VMoTi₂Si₄ (space group Pmm2), ε_biax = -1.5% in the (010) plane / PBE / volume 14.2 Å³ per atom
InS (space group R3m) / PET-OMat-S+D3(BJ) (machine-learned potential) / volume 26.2 Å³ per atom [measured: InS (Pnnm): volume = 23.29 Å³/atom (diffraction)]
cinnabar-type HgTe / BLYP+D3(BJ) / volume 28.7 Å³ per atom [measured: HgTe (F-43m): volume = 33.70 Å³/atom (diffraction)]
TiO (space group P6̄m2) / PBE / volume 9.8 Å³ per atom [measured: TiO (Fm-3m): volume = 9.11 Å³/atom (diffraction)]
ScNaSe₂O₆ (space group Pnma) / PET-MAD-S 1.6 (machine-learned potential) / volume 14.3 Å³ per atom [measured: volume = 14.24 Å³/atom (298 K, diffraction)]
rock-salt ZrN / PET-OMat-S (machine-learned potential) / volume 12.1 Å³ per atom [measured: volume = 11.99 Å³/atom (diffraction)]
Cu4O2SeS (space group P2), -0.75% biaxial strain in the (001) plane / PET-OMat-S (machine-learned potential) / volume 14.6 Å³ per atom
InLuN₂ (space group P4/mmm) / r2SCAN / volume 13.2 Å³ per atom
SiO2 (space group Cc), +3% uniaxial strain along [010] / PBE / volume 16.2 Å³ per atom [measured: unstrained SiO2 (Cc): volume = 14.74 Å³/atom (diffraction)]
Mn₄BaO₈ (space group R3̄m) / WC / volume 13.2 Å³ per atom
B1 InN / MS2 / volume 12.6 Å³ per atom [measured: InN (P63mc): volume = 15.39 Å³/atom (diffraction)]
scacchite (MnCl₂) (space group R3̄m) / rVV10 (remark: not the ground state) / volume 22.9 Å³ per atom
Co₆SrAs₄ (space group P6̄m2) / PBE / volume 13.8 Å³ per atom
InSc₂Y₃N₆ (space group Cm) / r2SCAN / volume 13.3 Å³ per atom
L12 GaFe₃ (space group Pm3̄m), spin-paired calculation / PBEsol / volume 11.0 Å³ per atom [measured: GaFe3 (Pm-3m): volume = 12.67 Å³/atom (diffraction)]
ReMo₃S₅Se₃ (space group P3m1), +2.4% axial strain in the [112̄0] direction / rev-vdW-DF2 / volume 18.9 Å³ per atom
Y2AlN3 (space group P-3m1), at 10 GPa / r2SCAN / volume 11.9 Å³ per atom
RuSmSi (space group P4/nmm), ε_biax = +1.6% in the (001) plane / MACE-MPA-0 (machine-learned potential) / volume 20.5 Å³ per atom [measured: unstrained RuSmSi (P4/nmm): volume = 19.50 Å³/atom (diffraction)]
LiAgV2O6 (space group C2/c) / PBE+U / volume 14.7 Å³ per atom
Ga₅In₅NiLa₂ (space group I4̄m2) / PBE / volume 23.8 Å³ per atom
CuAu-ordered Ga2PAs (space group P-4m2) / GFN1-xTB (tight binding) / volume 23.2 Å³ per atom
Pt₂Mn₃Re₃ (space group Amm2) / PET-OMat-S (machine-learned potential) / volume 13.6 Å³ per atom
Al₂CuAuO₄ (space group P6̄m2), at p = 9 GPa / PBEsol / volume 10.1 Å³ per atom
MnCuCs₄F₈ (space group I4/mcm) / PBE+U / volume 20.7 Å³ per atom
Al₂Ca (space group I4/mmm) / PBEsol / volume 21.7 Å³ per atom [measured: Al2Ca (Fd-3m): volume = 21.49 Å³/atom (diffraction)]
NdO₂ (space group Fm3̄m), at p = 4 GPa / PET-OMat-S (machine-learned potential) / volume 14.8 Å³ per atom
NbTiO₄ (space group Pmma), -1.5% axial strain in the [010] direction / r2SCAN / volume 18.1 Å³ per atom
Pb₇S₄Se₃ (space group R3̄m), -2% axial strain in the [112̄0] direction / SevenNet-0 (machine-learned potential) / volume 28.2 Å³ per atom
Ta2NbVO10 (space group Amm2) / PBE / volume 16.7 Å³ per atom
Al₃Zr₃Sc₂ (space group Amm2) / PBE / volume 20.8 Å³ per atom
anatase-type SnO₂, ε_biax = +2.4% in the (001) plane / r2SCAN / volume 13.9 Å³ per atom [measured: unstrained SnO2 (P42/mnm): volume = 11.91 Å³/atom (diffraction)]
YNi5 (space group P6/mmm) / MACE-MPA-0 (machine-learned potential) / volume 13.7 Å³ per atom [measured: volume = 13.65 Å³/atom (diffraction)]